Computed values

monoclinic Pb3SSeTe in C2/m, +1.2% (100) biaxial strain; MACE-MPA-0 (machine-learned potential); atomic volume: 31.3 A^3/atom
AsTe in Fm-3m, -0.5% uniaxial strain along [001]; DFT-PBEsol; atomic volume: 25.0 A^3/atom
orthorhombic PbS (lead sulfide) in Amm2, +1% (001) biaxial strain; DFT-PBEsol; atomic volume: 29.1 A^3/atom [lab value: unstrained PbS (Fm-3m): volume = 26.15 Å³/atom (diffraction)]
hexagonal Hf6CoTe2 (hafnium cobalt telluride) in P-62m; PET-OMat-S (machine-learned potential); atomic volume: 20.6 A^3/atom